Calculated properties

BLYP predicts that MgPb3Zn2Te6 (P3m1) has a cell volume per atom of 41.4 Å^3/atom.
MACE-MPA-0 (machine-learned potential) predicts that trigonal Ti8Mo4CN3 (No. 164) (under an applied pressure of 4 GPa) has a cell volume per atom of 12.9 Å^3/atom.
MACE-MPA-0+D3(BJ) (machine-learned potential) gives monoclinic InCuP2O6 (No. 5) a cell volume per atom of 13.2 Å^3/atom.
LDA gives rhombohedral LaY2ScO6 (No. 146) (-2% strain applied along the [11-20] axis) a cell volume per atom of 13.5 Å^3/atom.
Measurements on Ag5PS4Cl2 (Amm2) find a volume of 21.53 Å³/atom (diffraction). PBE gives orthorhombic Ag5PS4Cl2 (No. 38) a cell volume per atom of 22.2 Å^3/atom.
PBEsol gives monoclinic LuGaAl2O6 (No. 12) a cell volume per atom of 11.4 Å^3/atom.
Experimentally, Zr (P63/mmc) has a volume of 23.28 Å³/atom (diffraction). PBEsol predicts that hexagonal close-packed Zr has a cell volume per atom of 22.4 Å^3/atom.
r2SCAN predicts that trigonal In2GaSb3 (No. 156) has a cell volume per atom of 33.1 Å^3/atom.
In the lab, Sr3Ru2O7 (I4/mmm) shows a volume of 12.96 Å³/atom (diffraction). PBE predicts that Ruddlesden–Popper Sr3Ru2O7 (No. 139) has a cell volume per atom of 13.4 Å^3/atom.
PBEsol gives monoclinic CoPd2Ni3 (No. 5) (-3% strain applied along the [001] axis) a cell volume per atom of 11.9 Å^3/atom.
PBE predicts that HfSnS4 (Cmmm) (-0.8% biaxial strain in the (001) plane) has a cell volume per atom of 23.2 Å^3/atom.
MACE-MPA-0 (machine-learned potential) gives tetragonal Ti5CN4 (No. 87) a cell volume per atom of 9.6 Å^3/atom.